DFT results

At the MACE-MPA-0 (machine-learned potential) level, cubic Ni<sub>2</sub>InGe (No. 225) shows a lowest ω<sub>opt</sub>(Γ) (< 0 if imaginary) of 77.50 cm⁻¹.
At the GFN1-xTB (tight binding) level, SnSiGe2 (P3m1) (+3% biaxial strain in the (0001) plane) shows a lowest ω<sub>opt</sub>(Γ) (< 0 if imaginary) of 44.86 cm⁻¹.
At the EAM (force field) level, hcp Ru (P63/mmc) shows a lowest ω<sub>opt</sub>(Γ) (< 0 if imaginary) of 159.5 cm⁻¹.
According to PBE+D3(BJ), tetragonal CdTeMoO<sub>6</sub> (No. 113) (+2.4% biaxial strain in the (001) plane) has a lowest ω<sub>opt</sub>(Γ) (< 0 if imaginary) of 18.84 cm⁻¹, a mean high-frequency relative permittivity of 4.799, an isotropically averaged refractive index n(λ → ∞) of 2.191 and a refractive index difference n<sub>e</sub> − n<sub>o</sub> of -0.242. Experiment gives unstrained CdTeMoO6 (P-421m) a size of the birefringence of 0.2219 (at 1546.7 nm, optically negative, ordinary less extraordinary index).